Computed values

Formula  Space group  System  measured  Functional  Volume per atom [A^3/atom]
GaN2Sc  #8  uniaxially strained by -2% along [010]  -  PBEsol  12.2
MgHg4SeTe4  Imm2  -  -  PET-OMat-S (machine-learned potential)  34.9
AcO6ScTe  #149  uniaxially strained by +2% along [0001]  -  MACE-MPA-0+D3(BJ) (machine-learned potential)  14.8
HfSn2  Cmcm  -1.5% biaxial strain in the (001) plane  -  r²SCAN  22.4
As4B3Ga3Sb2  #156  -  -  r²SCAN  19.8
silver zinc phosphate  #82  -1.6% biaxial strain parallel to (001)  unstrained AgZnPO4 (P21/c): volume 14.08 Å³/atom (296 K, diffraction)  MS0  14.3
B2 rhodium aluminide  -  uniaxially strained by -1% along [110]  -  r²SCAN  13.1
white tin (tin)  -  -  volume 27.06 Å³/atom (298 K, diffraction)  PET-OMat-S (machine-learned potential)  28.5
Al6NiRh4Ru  #139  -  -  LDA  12.7
CdKSb  #194  -  -  PET-OMAD-S+D3(BJ) (machine-learned potential)  31.3
Br3HgLi  #12  +0.5% biaxial strain parallel to (001)  -  r2SCAN+D3(BJ)  29.1
AgFe2IO6  #146  -  -  r²SCAN  12.3
chalcopyrite copper gallium telluride  -  -  -  HSE06  27.6
AuGa2La  #166  -3% biaxial strain parallel to (0001)  -  HSE06  21.6
Cu2CaSnSe3S  Cm  -  -  HSE06  25.2
CaGaGeRh3  #187  -  -  PET-MAD-S 1.6 (machine-learned potential)  17.1
Sn2Te6Ti  #12  -  -  r2SCAN+rVV10  31.0
TaAu5  C2/m  at 6 GPa  -  PBEsol  16.6
V3PdCu  I4mm  -  -  r2SCAN+SOC  13.2
AlPS2Se2  #1  -  -  PET-MAD-S 1.6 (machine-learned potential)  24.9
InSeO3F  P21/m  -  -  PBEsol+D3(BJ)  14.5
Mg2MoPt3  #123  -  -  PBEsol  15.2
As6Ga7P  #119  -  -  r2SCAN+SOC  22.4
HfN2Y  #166  -  -  PET-OMAD-S (machine-learned potential)  12.6
AuO2Y  #166  -  -  MACE-MPA-0 (machine-learned potential)  17.1
AuCuZn2  #123  -  AuCuZn2 (Fm-3m): volume 14.38 Å³/atom (diffraction)  r²SCAN  14.1
Al4AsP2Sb  #160  -  -  GFN1-xTB (tight binding)  22.3
In2LaN4Sc  #65  -  -  LDA  13.3
AlNiP  #187  -  -  SevenNet-0 (machine-learned potential)  13.7
BeCd2S4Zn  #160  -  -  PBEsol  20.5
Ag2Cu  P4/nmm  -  -  WC  15.1
orthorhombic PtSi  Pnma  -  volume 14.95 Å³/atom (diffraction)  PET-OMAD-S (machine-learned potential)  14.9